Computed values

SCAN predicts that ZnWO4 [P2/c] has a cell volume per atom of 10.9 Å³ per atom. In the lab, it shows a volume of 11.07 Å³/atom (293 K, diffraction).

r²SCAN+D3 gives BiCuOSe [P4/nmm] a cell volume per atom of 17.0 Å³ per atom.

r²SCAN0 gives schreibersite (Fe3P) a cell volume per atom of 12.9 Å³ per atom.

BLYP gives Tl2Hg3Te4 [C2/c] (remark: it relaxed far from the starting structure) a cell volume per atom of 55.6 Å³ per atom. As measured, it has a volume of 31.42 Å³/atom (293 K, diffraction).